Task: estimate the revPBE result for AlB2-type VB2 (space group P6/mmm).
Answer: formation energy -0.73 eV/atom
In experiments on it, the formation enthalpy is -203.8 kJ/mol (hexagonal, 298 K).

Task: estimate the r2SCAN with independent particles and HSE06's gap, where absorption reaches 1 per μm result for perovskite GdScO3 (using the r²SCAN-relaxed structure).
Answer: computed optical gap 6.28 eV

Q: What does RPBE give for bcc Nb?
A: The atomic volume is 18.4 Å^3/atom.
Experiment gives Nb (Im-3m) a volume of 18.56 Å³/atom (diffraction).

Q: What does MS2 give for coloradoite (HgTe)?
A: The formation energy is -0.16 eV/atom.
When HgTe (F-43m) is measured, the formation enthalpy is -7.6 kcal/mol (298 K).

Task: estimate the vdW-DF3-opt2 result for cubic perovskite TlMnCl3 (space group Pm-3m, No. 221).
Answer: formation energy -1.22 eV/atom

Task: estimate the DFT-PBE result for monoclinic CsSbSe2 (space group P2_1/c, No. 14).
Answer: atomic volume 38.2 Å^3/atom
In experiments on CsSbSe2 (P21/c), the volume is 35.65 Å³/atom (diffraction).

Task: estimate the PET-OMat (a learned potential that was trained on PBE), at its own relaxed structure and not DFT's result for orthorhombic La3Ni (space group Pnma, No. 62).
Answer: atomic volume 30.1 Å^3/atom

Task: estimate the BLYP result for monoclinic InNbO4 (space group P2/c, No. 13).
Answer: bulk modulus K 151 GPa
When it is measured, the bulk modulus is 179 GPa (wolframite).

Task: estimate the SCAN result for sphene (CaTiSiO5) (space group C2/c, No. 15).
Answer: elastic tensor component C33 257 GPa, elastic tensor component C44 49.8 GPa and elastic tensor component C66 69.5 GPa

Task: estimate the HSE06+D3 result for LiYF4 (space group I41/a).
Answer: elastic tensor component C33 175 GPa, elastic tensor component C44 42.0 GPa and elastic tensor component C66 25.4 GPa
As measured, it has a C33 of 156 GPa (tetragonal, single crystal, 298 K), a C44 of 40.6 GPa (ultrasonic) and a C66 of 17.7 GPa (tetragonal, single crystal, 298 K).

Q: What does BLYP give for rock-salt NbC (space group Fm-3m)?
A: The transverse optical phonon frequency at the Γ point is 473 cm⁻¹.
Experimentally, it has a zone-centre TO phonon of 17 THz (zone-centre optical mode, TO and LO not distinguished).

Q: What does DFT-r2SCAN give for B2 CsCl?
A: The longitudinal sound velocity is 2.89 km/s, the shear wave velocity is 1.66 km/s and the characteristic Debye temperature Θ is 167 K.
As measured, CsCl (Pm-3m) has a longitudinal speed of sound of 2.839 km/s (CsCl structure, polycrystal, derived from elastic constants and density, VRH average), a transverse speed of sound of 1.576 km/s (CsCl type, 293 K, Hill average from single-crystal constants, ultrasonic pulse) and a Debye temperature of 174 K (CsCl type, calorimetric).